vacancy-ordered double perovskite Rb2SnBr6 (Fm-3m) was studied in HSE06@PBE, where its calculated VBM–CBM gap equals 2.21 eV. B1 MgSe was studied in PBEsol+D3(BJ), where its calculated VBM–CBM gap equals 1.83 eV. Experimentally, MgSe (zinc blende, F-43m) has a band gap of 4.05 eV (300 K). Al3BN2P2 (No. 115) was studied in r2SCAN, where its calculated VBM–CBM gap equals 0.70 eV. Rb (No. 229) (+2.4% biaxial strain in (111), no Poisson relaxation) was studied in r2SCAN, where its calculated VBM–CBM gap equals 0.00 eV. As measured, unstrained Rb (Im-3m) has a band gap of 0 eV (a metal, no gap).